Task: estimate the HSEsol result for Cs₂HgPdBr₆ (I4/mmm, No. 139).
Answer: magnetization M 0.00 μB per atom

Q: What does r²SCAN give for CeFe₂Si₂ (I4/mmm, No. 139)?
A: The volume per atom is 16.4 Å^3/atom.

Q: What does r²SCAN give for CsTlHfO3 (I4mm)?
A: The magnetization M is 0.00 μB per atom.

As measured, LaCuGa3 (I4mm) has a volume of 19.17 Å³/atom (293 K, diffraction).
Task: estimate the PBE result for LaCuGa₃ (I4mm, No. 107).
Answer: volume per atom 19.6 Å^3/atom

Task: estimate the r²SCAN result for TaNi4Si2 (P42/mnm).
Answer: volume per atom 11.9 Å^3/atom

Q: What does DD-r2SCANH with spin-orbit coupling give for silver tetrafluoroaurate (AgAuF₄) (I4/mcm, No. 140)?
A: The calculated electronic band gap is 5.08 eV.

Q: What does r²SCAN give for LuNi2Bi (F-43m)?
A: The formation energy per atom is 0.08 eV/atom.

Task: estimate the r2SCAN+rVV10 result for Nb4SiTe4 (I4/mmm).
Answer: volume per atom 32.0 Å^3/atom